DFT results

In the lab, PdGe (Pnma) shows a resistivity of 30 μΩ cm (film, 295 K). We ran r2SCAN meta-GGA on palladium monogermanide (P4/nmm) and found that its basal-plane ρ$_e$-ph at 300 K is 14.25 micro-ohm cm, its phonon-limited resistivity along the c axis at 300 K is 8.670 micro-ohm cm, its total EPC strength λ is 0.285 and its electron mean free path λ (300 K) is 14.97 nm.
Experiment gives AgGaSe2 (I-42d) a band gap of 1.8 eV. We ran QSGW on silver gallium selenide (P$\bar{4}$m2) and found that its calculated lowest direct bandgap is 1.505 eV.